- (1 1 0) rocksalt LiCl surface, 3.6 Å film: PBE+D3(BJ) calculated smallest direct gap 5.191 eV [experiment: bulk LiCl (rock salt, Fm-3m): band gap 9.4 eV (mostly low-temperature values)]
- GaBi, (110) film, about 13 Å thick: DFT (PBE) (remark: doubtful) density of states within about 0.2 eV of the Fermi level 0.050 states/eV per atom
- (10-10) C1 Hf2 N2 Zr1 surface [#164], 8.4 Å film: r2SCAN+rVV10 work function 3.96 eV
- (1 1 0) full-Heusler FeCo<sub>2</sub>In surface, 4.2 Å film: DFT (PBEsol) surface energy 1.75 J/m²
- Pb5 S4 Te1 [#12]: DFT (PBE) volume 28.6 Å³ per atom
- Co1 Ge1, slab cut parallel to the (100) plane, about 11 Å thick: DFT (PBEsol) lattice constant a 3.711 Å, lattice constant b 4.864 Å, mean distance to the nearest neighbour 2.341 Å, height between the outermost atoms 10.05 Å
- In2TeSe [Cm], sheet, 2 layers: r2SCAN+rVV10 mean electron effective mass 0.17 electron masses
- alpha-cristobalite GeO2 [P41212]: DFT (PBEsol) volume 14.9 Å³ per atom [experiment: GeO2 (P42/mnm): volume 9.20 Å³/atom (diffraction)]
- (11-20) Cs2 O1 surface [#166], 8.5 Å film: HSE06 hybrid DFT calculated band gap 1.37 eV [experiment: bulk Cs2 O1 (R-3m): band gap 1.65 eV (powder, 4.2 K, optical absorption)]
- As1 Ga1 In1 Sb1 [#156]: DFT (PBE) lattice constant a 4.372 Å, lattice constant c 7.205 Å
- Co1 Ni1 Pt1 [#156]: DFT (PBEsol) volume 12.3 Å³ per atom
- Al1 Cu1 Ni1 [#107]: DFT (PBEsol) formation energy -0.35 eV per atom
- Na2 O3 Pt1 [#70], Ga<sub>Pt</sub>, 1 in 4: revTPSS (remark: doubtful) net spin moment of the cell 0.969 μB
- Pd1 Pt1 Zn2 [#47]: PET-MAD-S 1.6 (machine-learned potential) shear modulus (Hill average) 56.24 GPa, Young's modulus (Hill average) 150.1 GPa
- (1 0 0) Ru1 Se1 Te1 surface [#31], 3.9 Å film: HSE06 hybrid DFT (remark: doubtful: the k-mesh, or the interpolation on it, may be too coarse) work function 4.86 eV
- ScAlInGaO6 [R3]: DFT (PBEsol) bulk modulus 199 GPa
- cuprite (Cu<sub>2</sub>O), V<sub>Cu</sub><sup>0</sup>, 24-atom cell: r2SCAN+D3(BJ) calculated widest gap near the Fermi level 0.876 eV, calculated gap between filled and empty levels 0.000 eV [experiment: undoped Cu2O (Pn-3m): band gap 2.2 eV (direct)]
- Li3 O16 Ti8 [#115], V<sub>O</sub><sup>0</sup> (site 2 of 4), 27-atom cell, from the pure elements: DFT (PBE) (remark: doubtful: it includes the strain energy of another functional's geometry) formation energy 5.53 eV
- MgO [F-43m], (110) surface, 8.0 Å film: rigid-ion Morse (force field) surface energy 1.28 J/m² [experiment: MgO (Fm-3m): mean surface energy 1.2 J/m² (approximate experimental value)]
- (1 1 0) Ir1 Rh1 surface [#47], 6.7 Å film: MS2 density of states within about 0.2 eV of the Fermi level 1.412 states/eV per atom
- Al3 Ga2 [#12], Zn<sub>Ga</sub>, 1 in 12: r2SCAN+D3(BJ)-ATM (remark: doubtful) density of states within about 0.4 eV of the Fermi level 0.342 states/eV per atom
- (11-20) Pt1 Se1 Te1 surface [#156], 11.8 Å film: PET-OMat-S (machine-learned potential) surface energy 0.82 J/m²
- Cl2 Mg1 Na4 Te2 [#139]: PET-OMat-S+D3(BJ) (machine-learned potential) formation energy -1.31 eV per atom
- S3 Se1 Sn1 Zr1 [#156], S<sub>i</sub><sup>0</sup>, 24-atom cell: r2SCAN+D3(BJ) largest shift of a host atom 1.044 Å